LiHS [Pcca] | AM05 | volume: 16.1 A^3/atom [expt.: LiHS (Ama2): volume 15.90 Å³/atom (diffraction)]
Pb2SeTe [R-3m], +0.5% isotropic strain within the (0001) plane | r2SCAN | volume: 32.2 A^3/atom
MgPb2SSe2 [P-3m1] | PBE | volume: 26.0 A^3/atom
MgZnO2 [Cm] | LDA | volume: 11.5 A^3/atom
CdZnSSe [R3m] | rev-vdW-DF2 | volume: 24.3 A^3/atom
WVN2 [P3m1] | PET-OMat-S (machine-learned potential) | volume: 11.4 A^3/atom
CdSnO3 [R32], -1.5% isotropic strain within the (11-20) plane | PBE | volume: 13.1 A^3/atom
NiAs-type TiAs, +1.6% isotropic strain within the (0001) plane | PBEsol | volume: 17.4 A^3/atom
alpha-MgH2 [P4_2/mnm] | PBEsol | volume: 10.0 A^3/atom [expt.: volume 10.27 Å³/atom (diffraction)]
CdNi2SiO6 [P-3m1] | PBEsol | volume: 10.1 A^3/atom
MgGeP2 [R-3m] | r2SCAN+D3(BJ) | volume: 17.3 A^3/atom
L12 NbRu3 [Pm-3m] | TPSS | volume: 14.6 A^3/atom
MnPdCo2 [P4mm] | PBE | volume: 12.7 A^3/atom
TaVO5 [Pmn2_1] | PBEsol | volume: 12.9 A^3/atom [expt.: TaVO5 (Pnma): volume 16.19 Å³/atom (diffraction)]
alpha-Si3N4 [P31c], -0.75% biaxial strain in the (0001) plane | PBE | volume: 10.6 A^3/atom [expt.: unstrained Si3N4 (P31c): volume 10.49 Å³/atom (diffraction)]
Ni4FeRu3 [R-3m] | CHGNet 0.3.0 (machine-learned potential) | volume: 12.1 A^3/atom
In2GaP2As [P3m1] | PBEsol | volume: 24.5 A^3/atom
Gd2Cu4Ge3Si [P4mm] | PBE+U | volume: 17.1 A^3/atom
In3GaSe3S [P3m1], +1% isotropic strain within the (0001) plane | MACE-MPA-0+D3(BJ) (machine-learned potential) | volume: 28.6 A^3/atom
TaNb2N3 [R32], -2% biaxial strain in the (0001) plane | PBEsol | volume: 10.3 A^3/atom
Sn3Se4Te2 [C2/m], at 1.5 GPa | optB88-vdW | volume: 28.2 A^3/atom
GaAlP2 [P3m1] | PET-MAD-S 1.6 (machine-learned potential) | volume: 20.4 A^3/atom
InGaB2N4 [P3m1] | PET-OMAD-S (machine-learned potential) | volume: 9.4 A^3/atom
GeSi3 [R3m] | r2SCAN+rVV10 | volume: 20.6 A^3/atom
Ba2ZrTiO6 [Pmm2], started as Pm | rigid-ion Morse (force field) (remark: doubtful) | volume: 13.9 A^3/atom
SrLaGaO4 [I4mm] | PBEsol | volume: 13.2 A^3/atom
In8Te3Se3S2 [Pm], +2% biaxial strain in the (001) plane | r2SCAN+D3(BJ) | volume: 31.9 A^3/atom
Sr2AlTaO6 [P4/mmm] | SevenNet-l3i5+D3(BJ) (machine-learned potential) | volume: 12.2 A^3/atom
Li3Co4O4F3 [I4/mmm], +1% biaxial strain in the (001) plane | PET-OMat-S (machine-learned potential) | volume: 9.5 A^3/atom
Sc2Al2As3N [I4/mmm] | PBEsol+SOC | volume: 17.1 A^3/atom
GaAl2F9 [P4/mmm], uniaxial strain ε = -0.5% along [110] | PBEsol | volume: 12.7 A^3/atom
half-Heusler MnPdSb [F-43m], spins alternating (111) planes | PBE | volume: 20.2 A^3/atom [expt.: MnPdSb (F-43m): volume 20.16 Å³/atom (diffraction)]